Calculated properties

| Compound | Symmetry | System | expt. | Functional | Remark | Result |
|---|---|---|---|---|---|---|
| Pd₄Zr₂HfGe₂Si₂ | Immm | - | - | HSE06 hybrid DFT | - | formation energy -0.96 eV/atom |
| Al₃NiPt₂ | P4̄m2 | - | - | r2SCAN meta-GGA | - | lattice constant a 4.071 Å; lattice constant c 5.957 Å; density 8.913 g/cm³; mean distance to the nearest neighbour 2.520 Å |
| GaFeMo | I4mm | - | - | HSEsol | doubtful | bulk modulus 249 GPa |
| Sb₂Ga₂PAs₃ | F4̄3m | - | - | BEEF-vdW | - | formation energy 0.13 eV/atom |
| Cs2Pb2STe2 | C2/m | - | - | MACE-MPA-0+D3(BJ) (machine-learned potential) | - | lowest optical phonon at the zone centre (negative if imaginary) 10.62 cm⁻¹ |
| Pb₃NiEu | I4mm | - | - | BEEF-vdW | - | net magnetic moment 1.40 μB/atom |
| In₂Sn₂Te₅ | P3m1 | P3m1 ordering, 36% unlike pairs | - | rev-vdW-DF2 | - | volume 31.8 Å³/atom |
| Co₂CaAsP | I4mm | - | - | MACE-MPA-0 (machine-learned potential) | doubtful: it relaxed to a cell whose proportions differ from the given one's by over 8% | lowest optical phonon at the zone centre (negative if imaginary) 136.4 cm⁻¹ |
| PdNiFe₂ | P4/mmm | - | - | PBEsol+DMFT | - | largest lasting moment of a d shell in the paramagnet 2.438 μB; largest instantaneous moment of a d shell 2.702 μB |
| stannite Cu2HgGeS4 | I-42m | +2% uniaxial strain along [100], other dimensions held | - | r2SCAN meta-GGA | - | energy relative to the unstrained cell 2.498 meV/atom; uniaxial stress, positive in tension 1.988 GPa |
| Ag₃CeAs₂ | P3̄m1 | - | - | HSE06 hybrid DFT | doubtful | calculated band gap 0.53 eV |
| Ni₃Pd₂B₂ | C2/m | - | - | r2SCAN meta-GGA | - | density of states within about 0.2 eV of the Fermi level 0.427 states/eV per atom |
| Zr₂SiGeO₈ | I4̄m2 | - | - | DFT (PBEsol) | - | onset of strong absorption (10 per μm) 5.033 eV; reflectance at 589 nm 13.41 %; refractive index at 589 nm 2.155; extinction coefficient at 589 nm 0.000; refractive index at 193 nm 2.437; extinction coefficient at 193 nm 1.066 |
| Sb3Cl14Br | I4/m | - | - | HSE06 hybrid DFT | - | density 2.687 g/cm³; mean distance to the nearest neighbour 2.376 Å; lattice constant a 9.458 Å; lattice constant c 13.01 Å; mean distance from the Sb site to its first shell of neighbours 2.312 Å |
| HfRuI6 | P-31m | - | - | rev-vdW-DF2 | - | formation energy -0.89 eV/atom |
| Ni₃PtSi₂ | P6̄m2 | under 1.5 GPa | - | r2SCAN meta-GGA | - | lattice constant a 3.991 Å; lattice constant c 5.133 Å; density 10.02 g/cm³; mean distance to the nearest neighbour 2.346 Å; shortest distance from Pt to its first shell of neighbours 2.304 Å; longest distance from Pt to its first shell of neighbours 2.672 Å |
| GaHgCdCuS₄ | I4̄ | - | - | r2SCAN meta-GGA | doubtful | hole mass (harmonic mean over directions) 0.498 m_e |
| CrCd3 | Pm-3m | - | - | r2SCAN meta-GGA | not the ground state | calculated band gap 0.00 eV |
| SnGe₁₀C₃ | Imm2 | - | - | PET-MAD-S 1.6 (machine-learned potential) | - | formation energy 0.67 eV/atom |
| Mg2GeSe4 | Fd-3m | +1.5% biaxial strain in the (001) plane, other dimensions held | unstrained Mg2GeSe4 (orthorhombic, Pnma): band gap = 2.02 eV (single crystal) | r2SCAN meta-GGA | - | calculated band gap 0.00 eV |
| BiCu₂NdO₂Se₂ | P4mm | - | - | DFT (PBEsol) | - | formation energy -1.30 eV/atom |
| FeGaZn₃O₆ | R3m | - | - | DFT-LDA | - | net magnetic moment 0.22 μB/atom |
| Ti2Pd7 | C2/m | - | - | r2SCAN meta-GGA | - | density of states within about 0.2 eV of the Fermi level 0.653 states/eV per atom |
| GaY₃O₆ | Cmc2₁ | uniaxially strained by +2.4% along [100], zero transverse strain | unstrained GaY3O6 (Cmc21): band gap = 5.49 eV (powder, UV-visible absorption) | DFT (PBEsol) | - | calculated band gap 3.55 eV |
| CoTi₂Sb | P2₁/m | - | - | r2SCAN meta-GGA | - | mean distance from the Ti site to its first shell of neighbours 2.481 Å |
| ordered Rb₂Al₂.₅In₀.₅ | Imm2 | - | - | OFR2 | doubtful: the gap is so narrow that the bands may be crossed or inverted | calculated smallest direct gap 0.390 eV |
| Ge3Si2C | P3m1 | +2% biaxial strain in the (10-10) plane | - | DFT-LDA | - | density of states within about 0.4 eV of the Fermi level 0.157 states/eV per atom |
| Ga₂Bi₂Te₃S₃ | Pm | at the lattice parameters of Bi₂In₂Te₃S₃ | - | HSE06+D3 | - | calculated smallest direct gap 0.853 eV |
| PF₄ | P1 | at the lattice parameters of AsF₄ | - | r2SCAN+D3(BJ) | - | calculated smallest direct gap 6.405 eV |
| ZnHg₂BeTe₄ | R3m | - | - | DFT (PBEsol) | - | shear modulus (Hill average) 18.10 GPa; Young's modulus (Hill average) 48.06 GPa; elastic constant C11 69.55 GPa; elastic constant C12 31.94 GPa; elastic constant C13 31.67 GPa; elastic constant C33 91.25 GPa |
| Sr3Zn6Sn3PbGe2 | Fmm2 | on the lattice of Sr3Zn6Ga3PbGe2 | - | DFT-LDA | - | density of states within about 0.4 eV of the Fermi level 0.303 states/eV per atom |
| BiPbRb | P6₃mc | - | - | N12 | - | volume 43.4 Å³/atom |